crystal  symmetry  system  theory  remark  result  observed
CuPt-ordered In2PAs  R3m  +3% biaxial strain in the (10-10) plane, other dimensions held  PBEsol  -  E_strained − E_unstrained 19.87 meV/atom; mean in-plane stress σ_∥ (positive = tensile) 3.742 GPa  -
TiNbCo₆  P4/mmm, #123  -  PBE  doubtful: it includes the strain energy of another functional's geometry  formation enthalpy -0.15 eV atom⁻¹  -
NaLaHf2O6  Fm-3m  at 12 GPa  HSE06  -  theoretical minimum direct band gap 4.732 eV  -
Pb2CuWO6  I4/m  +3% uniaxial strain along [001]  PW91  doubtful: the run may have ended in a false, metastable or unconverged electronic or spin state  theoretical energy band gap 0.00 eV  -
Ga₃Li  Pm-3m, #221  -  PET-OMat-S (machine-learned potential)  -  cell volume per atom 16.9 Å^3/atom  -
MoVS₄  P-3m1, #164  -  r2SCAN  doubtful: it includes the strain energy of another functional's geometry  formation enthalpy -1.01 eV atom⁻¹  -
SnSi₆C₃  Cm, #8  +5.4% [100]/[010] shear strain  r2SCAN  -  average distance from each atom to its closest neighbor 1.934 Å; smallest first-neighbour distance of carbon 1.681 Å; longest center-to-vertex distance in the C coordination polyhedron 1.933 Å  -
Zn₂SSe  P3m1, #156  under biaxial strain of -1% in the (0001) plane  Stillinger-Weber (force field)  -  cell volume per atom 21.1 Å^3/atom  -
AgPd₆AuSn₄  P-3m1, #164  -  PET-MAD-S 1.6 (machine-learned potential)  -  formation enthalpy -0.39 eV atom⁻¹  -
GeHf₃O₈  Amm2, #38  -  PBE  -  calculated density 8.494 g/cc; average distance from each atom to its closest neighbor 2.008 Å; a 6.759 Å; lattice constant b 13.45 Å; length of lattice vector c 6.332 Å  -
quartz (SiO₂)  P3₁21, #152  under biaxial strain of +1.2% in the (0001) plane  PBEsol  without LO-TO splitting  top zone-centre optical mode 1144 cm-1  unstrained SiO2 (P3221): highest zone-centre phonon 1157 cm⁻¹ (1.5 K, infrared reflectivity fit)
MnPdPt₂  P4mm, #99  in the MnPdCo₂ lattice  PBE  -  magnetic moment per atom 0.88 μB per atom  -
tetradymite-type Sb₂SeTe₂  -  under biaxial strain of -0.8% in the (0001) plane  vdW-DF-C09  -  cell volume per atom 30.7 Å^3/atom  unstrained Sb2SeTe2 (R-3m): volume 30.32 Å³/atom (302 K, diffraction)
AuCuSn₂  Pmma, #51  -  r2SCAN  -  electronic density of states near the Fermi level (within about 0.2 eV) 0.344 states/eV per atom  -
wurtzite ZnSe  P63mc  -  RPBE+U  -  cell volume per atom 23.8 Å^3/atom  volume 22.39 Å³/atom (diffraction)
Ga2AlAs2Sb  P3m1  -  PBEsol  -  G_VRH 35.10 GPa; Hill-averaged Young's modulus 88.65 GPa; elastic stiffness constant C11 114.5 GPa; elastic stiffness constant C12 41.37 GPa; elastic stiffness constant C13 31.06 GPa; elastic stiffness constant C33 124.7 GPa  -